Computed values

According to r²SCAN, orthorhombic LaSc₂Mg (space group Immm) has a Curie–Weiss temperature of -15 K.

At the r²SCAN with spin–orbit coupling level, Y2FeCo3 (space group P63/mmc) shows a magnetocrystalline anisotropy coefficient of -0.10 MJ/m³ and a MAE of -0.016 meV per magnetic atom.

At the r²SCAN level, tetragonal CaAg₂F₈ (space group I422) shows an Ag RMS displacement per axis at 298 K of 0.105 Å, a Ca RMS displacement per axis at 298 K of 0.106 Å and a F RMS displacement per axis at 298 K of 0.142 Å.

At the r²SCAN level, TaVO5 (space group P21/c) shows a polaron binding energy Ep (holes) of 440 meV.

According to r²SCAN with spin–orbit coupling, orthorhombic Y₂CoRuGa (space group Imm2) has a Ru orbital magnetic moment (spin quantization axis along b) of 0.024 μ_B, a Ga orbital magnetic moment (spin quantization axis along b) of -0.003 μ_B, an orbital contribution to the Ru magnetic moment with spins oriented along the a axis of 0.024 μ_B and an orbital contribution to the Ga magnetic moment with spins oriented along the a axis of 0.000 μ_B.

According to r²SCAN, hexagonal Ca₆RhAu₂ (space group P-62m) has a Vzz(Au) of 1.54 ×10²¹ V/m², a ηQ(Au) of 0.00, a magnitude of the Au quadrupole coupling constant of 20.4 MHz and a highest NQR transition frequency for Au of 10.2 MHz.

According to r²SCAN+U, triclinic BiCoF₆ (space group P-1) has a NN Co–F separation of 1.84 Å and a NN Bi–F separation of 2.20 Å.

At the r²SCAN+rVV10 level, TaN(10-10) (P-62m) grown on monoclinic NbAs₂(10-1) shows a work of separation (WoS) of 2.09 J/m², a smallest cross-interface atomic separation of 2.51 Å and a ΔΦ (TaN relative to NbAs₂) of -0.48 eV.

According to r²SCAN, 193Ir Mössbauer spectroscopy of orthorhombic TiRhIrCu (space group Pmmm) has a ΔEQ(Ir) of -2.36 mm/s, a Vzz(Ir) of -13.6 ×10²¹ V/m² and a ηQ(Ir) of 0.88.

According to r²SCAN, orthorhombic MnRh₄Ir (space group Cmmm) has a magnitude of the Ir quadrupole coupling constant of 125 MHz and a highest NQR transition frequency for Ir of 62.9 MHz.

According to r²SCAN, rhombohedral Mg₂Ir₃Ge (space group R-3m) (remark: metallic, and in good metals electrons carry most of the heat) has a speed of longitudinal sound waves of 4.79 km/s, a transverse acoustic velocity of 2.40 km/s, a mean sound velocity vm of 2.69 km/s, a TD of 318 K and a κL,min of 0.84 W/(m K).

At the r²SCAN level, orthorhombic BaIrO₂ (space group Cmcm) shows a magnitude of the Ir quadrupole coupling constant of 206 MHz and a highest NQR transition frequency for Ir of 111 MHz.

According to r²SCAN with HSE06 band edges, a substitutional nitrogen impurity at the oxygen site (NO) in triclinic HfZr₃O₈ (space group P1) (1a position (0.34, 0.36, 0.4), optimal growth conditions for forming this defect) (remark: further charges may be stable) has a defect formation energy ΔHD,q (q = +1, EF = EV) of 0.50 eV.

According to HSE06, tetragonal KCo₂Se₂ (space group I4/mmm) has a calculated smallest direct gap of 1.41 eV.

At the r²SCAN with spin–orbit coupling level, tetragonal C₈H₂₄MnN₂Se₁₀Sn₄ (space group I-4) shows a local orbital moment on Mn for spin quantisation along the c axis of 0.013 μ_B and a μ_orb of Mn (spins ∥ [0.70 1 0]) of 0.012 μ_B.

According to r²SCAN, cubic Sc₆CSb₂ (space group Fm-3m) has a Curie point Tc of 258 K.

At the r²SCAN level, GaIrSe3 (space group Pnma) shows a Vzz(Ir) of 8.52 ×10²¹ V/m², a ηQ(Ir) of 0.24, a magnitude of the Ir quadrupole coupling constant of 168 MHz and a highest NQR transition frequency for Ir of 84.8 MHz.

At the r²SCAN level, 193Ir Mössbauer spectroscopy of hexagonal SrIr₂Ga₉ (space group P6/mmm) shows a ΔEQ(Ir) of 0.18 mm/s.

According to PBE0, rhombohedral BiSbTeSe₂ (space group R3m) has a calculated energy band gap of 1.5 eV. In the lab, BiSbTeSe2 (tetradymite solid solution, R-3m) shows a band gap of 0.3 eV (77 K, scanning tunneling spectroscopy).

At the r²SCAN level, 197Au Mössbauer spectroscopy of tetragonal Y₅AuZn₄ (space group P4/mmm) shows a ΔEQ(Au) of -0.93 mm/s, a Vzz(Au) of -8.80 ×10²¹ V/m² and a ηQ(Au) of 0.00.

According to r²SCAN, Ni/4H-SiC(0001) has an interfacial energy σ of 0.92 J/m².

According to PBE+D3, tetragonal LaAuSb₂ (space group P4/nmm) has a stiffness matrix element C11 of 121 GPa, a stiffness matrix element C12 of 54.0 GPa, a stiffness matrix element C13 of 58.0 GPa, a stiffness matrix element C33 of 90.2 GPa and a stiffness matrix element C66 of 47.1 GPa.

At the r²SCAN level, tetragonal Ag₄Au₄Bi (space group I4/mmm) shows a Vzz(Au) of -2.63 ×10²¹ V/m², a ηQ(Au) of 0.14, a magnitude of the Au quadrupole coupling constant of 34.8 MHz and a highest NQR transition frequency for Au of 17.5 MHz.

According to r²SCAN+rVV10 with HSE06 band edges, a substitutional chlorine impurity at the oxygen site (ClO) in monoclinic C₁₂H₁₀CdN₂O₈ (space group P2/c) (4g site (0.04, 0.2, 0.61), chemical potentials set by the decomposition products) (remark: further charges may be stable) has an E_form (EF at midgap) of 1.17 eV.